Computed values

At the MACE-MPA-0 (machine-learned potential) level, Ru3Rh (P-6m2, no. 187) shows a volume of 13.9 Å³ per atom. Experiment gives YSb (Fm-3m) at ambient pressure a volume of 29.28 Å³/atom (diffraction). According to PW91, rock-salt YSb (at a pressure of 4.5 GPa) has a volume of 28.0 Å³ per atom. According to PBEsol, ZrGe3O8 (Cm, no. 8) has a volume of 11.5 Å³ per atom. According to rVV10, ordered In2S1.5Te1.5 (C2/m, no. 12) has a volume of 28.7 Å³ per atom. According to MACE-MPA-0 (machine-learned potential), ordered Zr0.25Ti0.75O2 (C222, no. 21) (uniaxial strain ∥ [010]: +1.5%) has a volume of 12.7 Å³ per atom. According to PBEsol, HfTiSe4 (P-4m2) has a volume of 21.8 Å³ per atom. At the SevenNet-l3i5 (machine-learned potential) level, ordered V3Ge0.5Si0.5 (Pm-3, no. 200) (uniaxial strain ∥ [001]: -1.2%) shows a volume of 13.3 Å³ per atom. At the PBE+D3(BJ) level, TiPtSe4 (P2/m, no. 10) shows a volume of 20.8 Å³ per atom. According to PBEsol, Mn3Co2Ni (Cmmm) has a volume of 11.4 Å³ per atom. At the PBEsol level, Cs2Pt3S2Se2 (Fmm2, no. 42) shows a volume of 27.5 Å³ per atom. At the PBEsol level, Cu6TaNbTe8 (P-42m, no. 111) shows a volume of 25.1 Å³ per atom. At the PET-OMat-S (machine-learned potential) level, Co9Rh (Amm2, no. 38) shows a volume of 11.2 Å³ per atom. At the LDA level, InAl4GaN6 (P3m1, no. 156) shows a volume of 11.2 Å³ per atom. Experimentally, YTaO4 (P2/c) has a volume of 12.22 Å³/atom (diffraction). At the PBE level, YTaO4 (I-4m2, no. 119) shows a volume of 14.9 Å³ per atom. According to SevenNet-l3i5 (machine-learned potential), Cu2CdZnO4 (P4/mmm, no. 123) has a volume of 10.8 Å³ per atom. According to PBE, InGa2Bi3 (P3m1, no. 156) (+0.75% (10-10) biaxial strain) has a volume of 36.0 Å³ per atom. According to GFN1-xTB (tight binding), anti-CdI2-type Ti2O (P-3m1) has a volume of 12.6 Å³ per atom. According to PBEsol, CoCu (P63/mmc) has a volume of 10.9 Å³ per atom. At the PET-MAD-S 1.6 (machine-learned potential) level, Au3Pd (Pmmn, no. 59) shows a volume of 17.1 Å³ per atom. According to LDA, BiTeF (P63mc, no. 186) has a volume of 25.4 Å³ per atom. At the PBE level, WTaIrPt (Pmm2, no. 25) shows a volume of 15.8 Å³ per atom. In experiments on MgTiO3 (R-3), the volume is 10.26 Å³/atom (diffraction). According to PBEsol, ilmenite-type MgTiO3 has a volume of 10.2 Å³ per atom. According to PBE+D3(BJ), Ga6N5P (P-6m2, no. 187) has a volume of 16.8 Å³ per atom. According to PBE, ordered CrP0.5As0.5 (Pmn21, no. 31) has a volume of 13.2 Å³ per atom. Measurements on NiSi2 (Fm-3m) at ambient pressure find a volume of 13.17 Å³/atom (diffraction). At the PBEsol level, CaF2-type NiSi2 (at a pressure of 12 GPa) shows a volume of 12.2 Å³ per atom. Experiment gives unstrained LiBGeO4 (I-4) a volume of 9.99 Å³/atom (diffraction). At the PBEsol level, LiBGeO4 (I-4) (-1.2% biaxial strain in the (001) plane) shows a volume of 9.9 Å³ per atom. At the PBE level, ordered ZnSe0.75Te0.25 (P3m1, no. 156) shows a volume of 25.0 Å³ per atom. At the PBEsol level, HfZr2NbO8 (Pmm2) (-3% uniaxial strain along [100]) shows a volume of 10.7 Å³ per atom. According to PBEsol, κ-Co3AlC has a volume of 10.0 Å³ per atom. According to MACE-MPA-0 (machine-learned potential), Pb2HfTiO6 (P4/mmm) (started as P4/mmm) has a volume of 13.5 Å³ per atom. According to LDA, ordered PdGe0.5Si0.5 (Cm, no. 8) has a volume of 14.8 Å³ per atom. According to EAM (force field), CoPtNi (Imm2, no. 44) (-1% (001) biaxial strain) has a volume of 11.9 Å³ per atom.